DFT results

Li$_{2}$AgF$_{3}$ (space group P6$_{3}$/mcm) | DFT (PBE) | ρ: 4.401 g cm⁻³ | nearest-neighbor distance averaged over all atoms: 2.126 Å | lattice parameter along the a axis: 5.377 Å | c-axis lattice parameter: 5.387 Å | shortest distance between silver and a neighbouring atom: 2.267 Å
Br<sub>3</sub>Mg<sub>2</sub>PPb (space group P4/mmm, No. 123) | PET-OMAD-S (machine-learned potential) | shear modulus (VRH average): 22.82 GPa | Hill-averaged Young's modulus: 58.11 GPa | elastic stiffness coefficient c$_{11}$: 100.2 GPa | elastic stiffness coefficient c$_{12}$: 18.25 GPa | elastic stiffness coefficient c$_{13}$: 16.77 GPa | elastic stiffness coefficient c$_{33}$: 81.87 GPa
CsInO$_{2}$ (space group P6$_{3}$/mmc), at 8 GPa | DFT (PBE) | volume: 16.2 Å³/atom
Ag5NiSn2 (space group Pmm2), +2.4% uniaxial strain along [001] | PET-OMat-S (machine-learned potential) | volume: 18.4 Å³/atom
Mo$_{2}$SSe$_{3}$ (space group P3m1) | GFN1-xTB (tight binding) (remark: doubtful: it relaxed to a cell whose proportions differ from the given one's by over 8%) | volume: 19.6 Å³/atom
β-tridymite silicon(IV) oxide, -0.8% biaxial strain in the (10-10) plane | BKS (force field) | volume: 16.8 Å³/atom [observed: unstrained SiO2 (P63/mmc): volume = 15.23 Å³/atom (diffraction)]
caesium aluminate (CsAlO$_{2}$) (space group Fd-3m) | WC | shear modulus (VRH average): 46.22 GPa | Hill-averaged Young's modulus: 119.9 GPa | elastic stiffness coefficient c$_{11}$: 126.9 GPa | elastic stiffness coefficient c$_{12}$: 84.03 GPa | elastic stiffness coefficient c$_{44}$: 76.85 GPa
Ga3AlO6 (space group Cm) | GLLB-SC (remark: doubtful) | harmonic mean of the directional hole effective masses: 3.760 m_0
t-tellurium, +2.4% biaxial strain in the (0001) plane | HSE06+SOC (remark: doubtful: the step to a band edge, which was taken from another method's bands, may not hold here) | calculated bandgap energy: 0.23 eV [observed: unstrained Te (P3121): band gap = 0.33 eV (0 K)]
NbV$_{3}$O$_{8}$ (space group P2/m) | DFT (PBEsol) | formation enthalpy: -2.58 eV/atom
Ni$_{3}$Ag$_{3}$Sn$_{2}$ (space group Pm) | SCAN (remark: doubtful: it includes the strain energy of another functional's geometry) | formation enthalpy: 0.09 eV/atom
B2 ruthenium monoaluminide (space group Pm-3m), -1% biaxial strain in the (111) plane | rev-vdW-DF2 | softest optical mode frequency at q = 0 (negative if unstable): 299.0 cm⁻¹